Compound	Symmetry	System	Method	Remark	Result	experimental value
tetragonal Al<sub>2</sub>SiO<sub>5</sub>	I4<sub>1</sub>/amd, #141	-	DFT (PBEsol)	-	V/N 10.0 Å³ per atom	Al2SiO5 (P-1): volume = 9.17 Å³/atom (298 K, diffraction)
tetragonal YZr<sub>4</sub>N<sub>4</sub>	I4/m, #87	-	r2SCAN+rVV10, from the optical spectrum	-	Drude plasma frequency 4.18 eV	-
rhombohedral MgCN<sub>2</sub> (magnesium cyanamide)	R-3m, #166	-	r2SCAN+rVV10	-	heat of formation -0.79 eV atom⁻¹	formation enthalpy = -60.3 kcal/mol (298 K)
LiNbO3-type zinc metagermanate	-	temperature: 300, bands: hse06, carriers: electrons, doping: 19	strained cells' levels (r2SCAN, without spin-orbit coupling)	-	CBM deformation potential E<sub>def</sub> 11.7 eV	-
NiPtO2	Pmna	-	r2SCAN+U	-	largest atom-resolved magnetic moment 1.61 Bohr magnetons; magnetization 0.00 T; magnetic energy difference ΔE = E<sub>other</sub> − E<sub>FM</sub> (lowest-energy other order) -41 meV per magnetic atom	-
rutile GeO2	P42/mnm	-	r2SCAN meta-GGA	-	heat of formation -1.81 eV atom⁻¹	formation enthalpy = -580.1 kJ/mol (298.15 K)
rhombohedral LiLa<sub>2</sub>Mg<sub>16</sub>(11-23)	R3m, #160	-	r2SCAN meta-GGA	-	surface energy per unit area 0.88 J/m²	-
monoclinic Mn<sub>2</sub>Al<sub>3</sub>Ge	C2, #5	double counting: fixed, bands: r2scan, kelvin: 600	r2SCAN+DMFT at 600 K with a fixed double counting	-	relative change in resistivity for a tenfold reduction in the assumed scattering rate 2 %; paramagnetic DMFT electronic thermal conductivity at 600 K 5.2 W/m-K	-
DyS	Fm-3m	-	r2SCAN with the coupling to phonons	-	γ (r2SCAN) 3.40 mJ/(mol K²)	-
tetragonal Be<sub>2</sub>SiAs<sub>2</sub>Te	I-4m2, #119	-	r2SCAN+rVV10	-	calculated bandgap 1.03 eV	-
pyrochlore lanthanum dititanate	Fd-3m, #227	-	r2SCAN, of the electrons alone, at long wavelengths	-	birefringence 0.000; optical refractive index 2.364	-
tetragonal Li<sub>5</sub>AgTa<sub>2</sub>Te<sub>8</sub>	I-4m2, #119	-	r2SCAN meta-GGA	-	crystal density 4.42 g/cm3; formation energy with respect to competing phases 29 meV/atom; cohesive energy 3.52 eV atom⁻¹	-
NiCuAl3	P3m1	-	r2SCAN meta-GGA	-	V/N 14.0 Å³ per atom	-
tetragonal Cu<sub>2</sub>HgSiTe<sub>4</sub>	I-4, #82	-	r2SCAN meta-GGA	-	V/N 28.1 Å³ per atom	-
tetragonal TlYTe<sub>4</sub>	P4/nbm, #125	-	r2SCAN+rVV10, without spin-orbit coupling, over all directions	-	electron band mass 0.34 m0	-
triclinic MgNiP<sub>2</sub>O<sub>7</sub>	P1, #1	-	r2SCAN+U, with HSE06's ε∞	-	largest g<sub>33</sub> over all crystal orientations 108.2 mV m/N	-
rhombohedral NiPtO<sub>3</sub>	R3c, #161	temperature: 300	r2SCAN meta-GGA	without scattering by spins	maximum directional lattice thermal conductivity at room temperature from the Boltzmann transport equation with r2SCAN 44.70 W/m-K; isotropic average of the lattice thermal conductivity tensor at room temperature without isotopic disorder (phonon Boltzmann equation, r2SCAN meta-GGA) 41.57 W/m-K; κ<sub>L</sub> along a at room temperature (BTE, r2SCAN) 39.18 W/m-K; lattice thermal cond. κ<sub>latt</sub> ∥ b (T = 300 K, r2SCAN, Boltzmann eq.) 39.18 W/m-K; c-axis lattice thermal conductivity at room temperature from the Boltzmann transport equation with r2SCAN 44.70 W/m-K	-
rhombohedral Li<sub>4</sub>CrV<sub>3</sub>O<sub>8</sub>	R-3m, #166	-	r2SCAN+U	-	heat of formation -2.46 eV atom⁻¹	-
hexagonal V<sub>4</sub>BP<sub>3</sub>	P6<sub>3</sub>/mmc, #194	-	r2SCAN meta-GGA	-	bulk modulus B 193 GPa	-
cubic Ir<sub>8</sub>Si<sub>5</sub>	Pm-3m, #221	-	r2SCAN meta-GGA	-	magnetic moment per atom 0.00 μ_B/atom	-
monoclinic ScOI (scandium oxyiodide)	C2/m, #12	temperature: 300	r2SCAN+rVV10	-	c-axis lattice thermal conductivity at room temperature from the Boltzmann transport equation with r2SCAN 4.21 W/m-K	-
rhombohedral ZnGaSbTe	R3m, #160	-	HSE06 hybrid DFT	-	magnetic moment per atom 0.00 μ_B/atom	-
rhombohedral LiGaTi<sub>2</sub>O<sub>6</sub>	R3, #146	-	r2SCANh	-	heat of formation -2.88 eV atom⁻¹	-
monoclinic Pb<sub>4</sub>Hf<sub>3</sub>TiO<sub>12</sub>	Pc, #7	-	r2SCAN with the gap of HSE06, with independent particles	-	n<sub>max</sub> at 532 nm 2.45	-